HfTiSSe3 (P3m1), Cl substituting for Se (site 3 of 3), 1 in 12 by PBE+D3(BJ) -> average DOS within approximately ±0.4 eV of the Fermi level 0.264 states/eV per atom
rock-salt HfN (001), 4.5 Å film by PBEsol -> γ_surf 1.75 J/m^2
ZnMnOTe (112̄0) (P3m1, no. 156), 5.9 Å film by PBE -> γ_surf -0.02 J/m^2
orthorhombic Cu2GeSe3 (Imm2), (010) surface, 5.9 Å film by PBE -> γ_surf 0.25 J/m^2
CdScInO4 (R3m), neutral Sc interstitial, 28-atom cell by PBE -> largest host-atom relaxation distance 2.053 Å
TiK₄O₄ (P1̄, no. 2) by PBEsol -> ΔH_f -2.15 eV per atom
LaY2 (P-6m2) by PET-OMat-S (machine-learned potential) (remark: without LO-TO splitting) -> ω_max(Γ) 137 1/cm
SnBiSbSe4 (R3m), sheet, 1 layer by rev-vdW-DF2 (remark: doubtful) -> ionization potential (IP) 5.73 eV
HfZr2CN2 (Immm) by MACE-MPA-0 (machine-learned potential) -> ΔH_f -1.55 eV per atom
MoW₂Ta (Cmm2, no. 35) by EAM (force field) -> minimum optical phonon frequency ω_min at the Γ point (imaginary modes negative) 77.77 1/cm
ordered Zr₀.₅Ti₀.₅Se₂, 2D form, under +0.5% of biaxial strain in its plane by PBEsol -> lattice parameter along the a axis 3.626 Å, cell length b 6.286 Å, thickness d from the bottommost to the topmost atom 3.169 Å
NiCoMn (112̄0) (P3m1, no. 156), 4.9 Å film by PBEsol (remark: doubtful) -> average DOS within approximately ±0.2 eV of the Fermi level 1.330 states/eV per atom, spin polarisation of the electronic states near the Fermi level -35.88 %, largest local spin magnetic moment μ_spin 3.094 Bohr magnetons
FeB-type TiSi by PBE -> V/N 14.9 A^3/atom
Cu₂Ni (311) (Fm3̄m, no. 225), 11.4 Å film by r²SCAN (remark: doubtful: it includes the strain energy of another functional's geometry) -> γ_surf 1.75 J/m^2
Ni₂Co₂Fe (100) (C2/m, no. 12), 7.1 Å film by MEAM (force field) -> γ_surf 2.06 J/m^2
SnNiAg₂ (P4/nmm, no. 129), neutral missing Ag atom (13-fold site), 32-atom cell by PBEsol -> average DOS within approximately ±0.4 eV of the Fermi level 0.485 states/eV per atom
AuAgK₄SbAs (Cm, no. 8) by vdW-DF-C09 -> ΔH_f -0.46 eV per atom
rutile GeO2 (P42/mnm), N substituting for O, under -2% of biaxial strain in the (001) plane, 1 in 16 by PBEsol (remark: doubtful) -> largest local spin magnetic moment μ_spin 0.588 Bohr magnetons
Ge (0001) (P6₃/mmc, no. 194), 7.4 Å film by PBEsol -> average nearest-neighbor distance ⟨d_NN⟩ 2.767 Å, z_max − z_min of the slab's atomic positions 4.358 Å, minimum atomic pair distance r_min 2.767 Å
ReWS₄ (Cm, no. 8), 2D form, 2 layers by PBEsol -> work function Φ 4.22 eV
AlYO₃ (R32, no. 155) by PBE -> V/N 11.6 A^3/atom; vs measured: AlYO3 (P63/mmc): volume 12.34 Å³/atom (diffraction)
Ga₂NiPt (110) (P4/mmm, no. 123), 4.2 Å film by LDA (remark: doubtful: it includes the strain energy of another functional's geometry) -> γ_surf 1.36 J/m^2
baddeleyite (ZrO₂), (010) face, 10.5 Å film by PBEsol -> ionization potential (IP) 3.66 eV
TaZr₂C₂N (001) (I4/mmm, no. 139), 6.8 Å film by LDA -> average DOS within approximately ±0.2 eV of the Fermi level 0.286 states/eV per atom
Hg₃CdZn₂Te₆ (010) (Cm, no. 8), 20.1 Å film by PBEsol -> E_vac − E_CBM 4.35 eV
Sc₃Y₂N₅ (110) (I4/mmm, no. 139), 9.3 Å film by PBEsol -> ionization potential (IP) 3.26 eV
ordered Zr₀.₅Ti₀.₅C (112̄0) (R3̄m, no. 166), 6.4 Å film by PBEsol -> average nearest-neighbor distance ⟨d_NN⟩ 2.060 Å, z_max − z_min of the slab's atomic positions 4.726 Å, minimum atomic pair distance r_min 2.014 Å
B2 MgAu (110) (Pm3̄m, no. 221), 18.4 Å film by PBEsol -> average DOS within approximately ±0.2 eV of the Fermi level 0.324 states/eV per atom
SrAg2As2 (P4/nmm), (100) surface, 11.0 Å film by PBEsol -> average DOS within approximately ±0.2 eV of the Fermi level 0.255 states/eV per atom
B1 ScN by AM05 -> average DOS within approximately ±0.2 eV of the Fermi level 0.032 states/eV per atom
B2 ScRu (Pm-3m), (110) surface, 11.2 Å film by LDA (VWN) -> average DOS within approximately ±0.2 eV of the Fermi level 0.803 states/eV per atom
Sn₂HfS₆ (C2/m, no. 12) by r²SCAN -> effective mass of electrons 0.73 mₑ